Task: estimate the revTPSS result for titanium orthosilicate in P2 (biaxial ε_∥ = +2.4%, (001) plane).
Answer: calculated lowest direct band-gap energy E_dir 3.853 eV

Task: estimate the MS2 result for D019 Zr3Al.
Answer: mean density of states in a window of roughly ±0.2 eV centred on E_F 0.849 states/eV per atom

Q: What does rSCAN give for a sheet of MoSSe (+1% biaxial strain in its plane)?
A: The strain energy per atom is 2.825 meV/atom and the mean normal membrane stress (tension positive) is 1.528 N/m.

Q: What does DFT-r2SCAN give for Be2ZnF6 in C222 (biaxial ε_∥ = +2.4%, (001) plane)?
A: The volume is 15 Å^3/atom.

Q: What does PET-OMAD-S (machine-learned potential) give for Ga5P2As2Sb in I-4m2 (biaxial ε_∥ = +1.2%, (001) plane)?
A: The volume is 23 Å^3/atom.

Q: What does r²SCAN0 give for ZnLa4HgSe8 in I-4?
A: The calculated lowest direct band-gap energy E_dir is 3.127 eV.

Q: What does DFT-PBEsol give for Ti2VMn2Zn3 in Amm2 (remark: doubtful)?
A: The cell parameter a is 2.966 Å, the lattice parameter b is 5.842 Å, the unit-cell edge length c is 12.54 Å, the theoretical density is 6.921 g cm⁻³, the mean distance to the closest neighbouring atom is 2.529 Å and the d_min(Ti–first shell) is 2.667 Å.

Task: estimate the HSE06@PBE result for Al3P2As in C222 (+1.6% biaxial strain in the (001) plane).
Answer: calculated lowest direct band-gap energy E_dir 2.013 eV

Q: What does PBE+D3(BJ) give for AlB5N6 in P-62m?
A: The calculated lowest direct band-gap energy E_dir is 3.780 eV.

Task: estimate the DFT-r2SCAN result for rock-salt hafnium(IV) carbide in Fm-3m.
Answer: volume 12 Å^3/atom

Task: estimate the DFT-PBE result for HfSSe in R3m (under uniaxial strain of -1% in the [1-100] direction).
Answer: calculated lowest direct band-gap energy E_dir 0.263 eV

Task: estimate the DFT-PBE result for ε-FeSi-type nickel monosilicide.
Answer: mean density of states in a window of roughly ±0.2 eV centred on E_F 0.347 states/eV per atom

Task: estimate the SevenNet-l3i5 (machine-learned potential) result for ZnSnO2 in Imma (at 6 GPa).
Answer: volume 15 Å^3/atom

Q: What does DFT-r2SCAN give for ThCu2 in P6/mmm?
A: The mean density of states in a window of roughly ±0.2 eV centred on E_F is 0.648 states/eV per atom and the average Fermi velocity is 4.361 10⁵ m/s.

In the lab, CoGa (Pm-3m) shows a volume of 11.92 Å³/atom (diffraction).
Task: estimate the DFT-r2SCAN result for CsCl-type CoGa.
Answer: volume 12 Å^3/atom

Task: estimate the DFT-PBEsol result for RbSr3AsSe2 in P4/mmm (biaxial ε_∥ = -3%, (001) plane).
Answer: volume 34 Å^3/atom

Task: estimate the DFT-PBE result for CdMnTi2O6 in R-3 (ordered, space group R-3, 0% unlike pairs) (remark: not the ground state).
Answer: volume 12 Å^3/atom

Q: What does LAK give for HfAuGe in P-62m (at 2 GPa)?
A: The volume is 18 Å^3/atom.

Experimentally, KInTe2 (I4/mcm) has a volume of 33.78 Å³/atom (296 K, diffraction).
Q: What does DFT-PBE give for KInTe2 in I4/mcm?
A: The volume is 36 Å^3/atom.

Q: What does PBE+D3(BJ) give for BaCuSnO4 in I4mm (at 2.5 GPa)?
A: The calculated bandgap is 0.0 eV.

Task: estimate the PBE+D3(BJ) result for In3GaTe4 in P3m1 (biaxial ε_∥ = -2%, (0001) plane).
Answer: volume 33 Å^3/atom

Q: What does DFT-PBE give for Li2MgSi2O6 in R-3 (at 9 GPa)?
A: The electron effective mass is 0.51 m_0.

Task: estimate the rSCAN result for MgZnSe2 in P3m1.
Answer: hole effective mass (harmonic mean over directions) 0.430 m_0

Task: estimate the GFN1-xTB (tight binding) result for Ge7Si5 in P3m1.
Answer: volume 23 Å^3/atom